r2SCAN+D3(BJ) gives CuS₂C₂O₆F₆ (#2) a unit cell dimension a of 4.748 Å, a lattice constant b of 4.911 Å, a cell parameter along the c axis of 10.59 Å, a ρ of 2.826 g/cm³, a mean nearest-neighbour distance of 1.424 Å and an average layer spacing d_avg of 10.31 Å. In the lab, CuS2C2O6F6 (P-1) shows a = 4.99 Å (synchrotron X-ray powder diffraction, on the paper's own axes).

DFT (LDA) gives MgLa₃Al₂ (#164) a density of states N(E) averaged over approximately EF ± 0.4 eV of 0.765 states/eV per atom.

SCAN+rVV10 gives ordered MgZr₀.₅Ti₀.₅(110) surface (#99) (8.4 Å slab) a workfunction of 3.62 eV.

LDA+U gives a neutral vanadium monovacancy in Ta₂V₃W (#166) (24-atom supercell) a density of states N(E) averaged over approximately EF ± 0.4 eV of 0.853 states/eV per atom.

DFT-PBEsol predicts that a substitutional zinc impurity at the gallium site (site 2 of 4) in La₂FeGa₁₀ (#69) (site fraction 1/20) (remark: not the ground state) has a unit cell dimension a of 5.987 Å, a lattice constant b of 6.031 Å, a cell parameter along the c axis of 26.63 Å, a ⟨d⟩ from the doped site to its 5 NNs of 2.496 Å and a volume change per atom of -0.535 %.

hybrid DFT (HSE06) predicts that ZrIrCoZn (#216) has a density of states N(E) averaged over approximately EF ± 0.2 eV of 0.060 states/eV per atom.

DFT-PBEsol gives CdSn₄Se₅(100) surface (#87) (9.3 Å slab) (remark: doubtful: the cells may differ in a second way, such as a distortion that only some of them made, so their differences needn't come from the stated change) a calculated Eg of 0.47 eV.

DFT (r2SCAN) predicts that a substitutional hafnium impurity at the vanadium site in VCo₃ (#221) (site fraction 1/8) has a unit cell dimension a of 3.500 Å, a ⟨d⟩ from the doped site to its 12 NNs of 2.553 Å and a volume change per atom of 2.126 %.

hybrid DFT (HSE06) predicts that a substitutional sulfur impurity at the selenium site (site 1 of 2) in a sheet of Sb₂Se₃ (site fraction 1/18) (remark: doubtful: the result may have an error that comes from the set-up or the analysis) has an EA of 3.66 eV.

DFT (r2SCAN) predicts that Au substituting for Cd in CdZn3S2Se2 (Cm) (1 in 4) has a substitutional energy of 2.55 eV.

DFT (r2SCAN) predicts that a 2D sheet of Sb₆S₄Te₅ (#12) (1L) (remark: doubtful: it includes the strain energy of another functional's geometry) has an E_form of -0.12 eV per atom.

SOGGA gives Co₃Ag₂Al(100) surface (#12) (4.1 Å slab) a workfunction of 4.21 eV.